SrSiN₂ (P6̄m2) by PBEsol -> calculated band gap 0.00 eV; vs lab value: SrSiN2 (P21/c): band gap = 4.2 eV (powder, diffuse reflectance)
zinc tin trioxide (Cm) by PBEsol (remark: doubtful) -> calculated band gap 0.47 eV; vs lab value: ZnSnO3 (R-3): band gap = 3.7 eV (powder, optical absorption)
GaScLa₂O₆ (P2₁/c), in the La₂ScInO₆ lattice by r2SCANh -> calculated band gap 5.60 eV
Zr₂LaKO₆ (Pmm2), at a pressure of 8 GPa by HSE06@PBE -> calculated band gap 5.11 eV
Al₄CuRu (P2₁/m), +3% [001] uniaxial strain by PBEsol -> calculated band gap 0.00 eV
PbGeO3 (R32) by r2SCAN+rVV10 -> calculated band gap 1.43 eV; vs lab value: PbGeO3 (phase not stated): optical gap = 3.94 eV (powder, nanostructure, flower-like microstructures of nanorods 100-300 nm wide, optical absorption edge)
yttrium trichloride (P6₃/m) by HSE03 -> calculated band gap 5.12 eV
W3MoSe7Te (Cm), +3.38% shear strain between [001] and [010] by GFN1-xTB (tight binding) -> calculated band gap 0.99 eV
NbPI (P3m1) by PBEsol -> calculated band gap 0.00 eV
NbF5 (I4/m), on the lattice of BiF5 by PBE+D3(BJ) -> calculated band gap 4.53 eV
AlGa₅N₆ (Cm), -2.4% [010] uniaxial strain by HSE06@PBE -> calculated band gap 3.27 eV
ordered CuAl₀.₅Ga₀.₅O₂ (P3̄m1) by r2SCAN -> calculated band gap 1.68 eV; vs lab value: CuAl0.5Ga0.5O2 (alloy, R-3m): band gap = 2.84 eV (optical absorption)
cubic caesium silver antimony bromide by vdW-DF -> calculated band gap 1.02 eV; vs lab value: band gap = 1.64 eV (double perovskite, indirect)
ruthenium monosilicide (Fm3̄m) by r2SCAN -> calculated band gap 0.00 eV; vs lab value: RuSi (P213): band gap = 0.26 eV (electrical transport)
InZr₂B (P6₃/mmc), shear strain of +3% between the [112̄0] and [11̄00] directions by PBEsol -> calculated band gap 0.00 eV
Li2TaNbO6 (R-3), +1% biaxial strain in the (0001) plane by HSE06@PBE -> calculated band gap 4.79 eV